{"compound": "hexagonal CdTe", "system": "at 4 GPa", "method": "hybrid DFT (HSE06)", "calculated band gap [eV]": 1.8, "experiment": "CdTe (P63mc): band gap 1.47 eV (film, UV-Vis absorption)"}
{"compound": "ZrPt2S3Se3", "space_group": "P3m1", "method": "optB88-vdW", "volume [Å³ per atom]": 22}
{"compound": "Ru4Zn3NiP4", "space_group": "P-43m, #215", "method": "hybrid DFT (HSE06)", "lowest optical phonon at the zone centre (negative if imaginary) [cm⁻¹]": 72.58}
{"compound": "ordered Ga0.6Al0.4N", "space_group": "I-4m2, #119", "method": "r²SCANh", "calculated smallest direct gap [eV]": 3.680, "experiment": "Ga0.6Al0.4N (alloy, wurtzite, P63mc): band gap 4.22 eV (film, 295 K, optical transmission)"}
{"compound": "BiSeI", "space_group": "C2/m, #12", "method": "rVV10", "bulk modulus [GPa]": 23}
{"compound": "VS", "space_group": "P-6m2, #187", "method": "DFT (r2SCAN)", "elastic Debye temperature [K]": 691.7}
{"compound": "H4SnP2F2", "space_group": "C2/m, #12", "system": "-3% biaxial strain in the (001) plane", "method": "HSE06+D3(BJ)", "lowest optical phonon at the zone centre (negative if imaginary) [cm⁻¹]": 66.70}
{"compound": "Ga3PSb2", "space_group": "P3m1", "system": "+3% shear strain between [0001] and [11-20]", "method": "optB86b-vdW", "density of states within about 0.2 eV of the Fermi level [states/eV per atom]": 0.050}
{"compound": "Pt2CuAl", "space_group": "P4/mmm, #123", "method": "hybrid DFT (HSE06)", "remark": "doubtful: it includes the strain energy of another functional's geometry", "formation energy [eV per atom]": -0.8}
{"compound": "WMoAl2", "space_group": "Pmmm", "method": "optB88-vdW", "density of states within about 0.2 eV of the Fermi level [states/eV per atom]": 0.652}
{"compound": "KAgAsCl6", "space_group": "C2, #5", "method": "DFT (r2SCAN)", "remark": "without LO-TO splitting", "highest zone-center phonon frequency [cm⁻¹]": 299}
{"compound": "CuBr3", "space_group": "R-3m, #166", "system": "on the lattice of AgBr3", "method": "DFT (r2SCAN)", "lowest optical phonon at the zone centre (negative if imaginary) [cm⁻¹]": -77.02}
{"compound": "VMoAs2", "space_group": "P-3m1, #164", "method": "hybrid DFT (HSE06)", "bulk modulus [GPa]": 189}
{"compound": "InF3", "space_group": "R-3c, #167", "method": "DFT (PBEsol)", "remark": "doubtful", "mean linear thermal expansion coefficient at 300 K [10⁻⁶/K]": 32.62, "thermal expansion coefficient across the c axis at 300 K [10⁻⁶/K]": 55.76, "thermal expansion coefficient along the c axis at 300 K [10⁻⁶/K]": -13.67}
{"compound": "NiCu5Sn2", "space_group": "Amm2, #38", "system": "on the lattice of AgCu5Sn2", "method": "hybrid DFT (HSE06)", "calculated band gap [eV]": 0.0}
{"compound": "CdHg2ZnTe4", "space_group": "P-4m2, #115", "system": "+2% biaxial strain in the (110) plane, other dimensions held", "method": "hybrid DFT (HSE06)", "calculated band gap [eV]": 0.6}